DFT results

crystal, space group, case, method, remark, result, experimental value
IrAg2Co3, "P2/m, No. 10", -, DFT-r2SCAN, -, magnetic moment per atom 1.14 μB/atom, -
AgBO2, "C2/m, No. 12", -, DFT-HSE06, -, lowest zone-center optical phonon frequency (negative if imaginary) 73.17 cm^-1, -
TlAlPAs, "R3m, No. 160", -, N12-SX, -, computed minimum direct band gap 0.985 eV, -
InAl3AsSb3, "P3m1, No. 156", -, DFT-PBEsol, -, "single-crystal elastic constant C44 21.46 GPa; Poisson's ratio from the Hill-averaged bulk and shear moduli 0.291; hardness (Vickers, empirical estimate) 3.894 GPa; longitudinal sound velocity v_l (polycrystalline) 4.370 km/s; transverse acoustic velocity v_T in polycrystalline form 2.372 km/s; elastic Debye temperature θ_D 257.1 K", -
SnSi3, "Cmcm, No. 63", (100) in-plane biaxial strain of -1.5%, DFT-PBEsol, -, a-axis lattice constant 8.265 Å; b lattice parameter 11.35 Å; c 3.865 Å; density ρ 3.718 g/cc; mean nearest-neighbor separation 2.411 Å; minimum distance from Si to its nearest neighbors 2.354 Å, -
α-SrSiO3, "C2/c, No. 15", (100) in-plane biaxial strain of +1.6%, DFT-HSE06, -, mean atomic volume 15.3 Å³/atom, "unstrained SrSiO3 (C2/c): volume 14.92 Å³/atom (293 K, diffraction)"
CuInS2, "Pmn21, No. 31", -, r2SCAN+D3(BJ)-ATM, -, mean atomic volume 21.1 Å³/atom, CuInS2 (I-42d): volume 21.20 Å³/atom (diffraction)
Zr4NiCo, "I422, No. 97", -, MACE-MPA-0 (machine-learned potential), -, mean atomic volume 18.6 Å³/atom, -
SrCdWMoO8, "I-4, No. 82", -, DD-RSH-CAM+SOC, -, computed VBM–CBM gap 5.92 eV, -
Li2Al, "C2/m, No. 12", -, DFT-r2SCAN, -, density ρ 1.332 g/cc; mean nearest-neighbor separation 2.743 Å; a-axis lattice constant 10.66 Å; b lattice parameter 2.869 Å; c 6.874 Å; β (conventional cell) 104.1 deg, -
Ti3Mo, "P4/nmm, No. 129", -, DFT (LDA), doubtful, "near-Fermi-level density of states (DOS, window half-width ≈ 0.2 eV) 1.770 states/eV per atom", -
ScNi4Au, "F-43m, No. 216", [111] axis strained uniaxially by +3.6%, DFT-HSE06, -, mean atomic volume 13.1 Å³/atom, -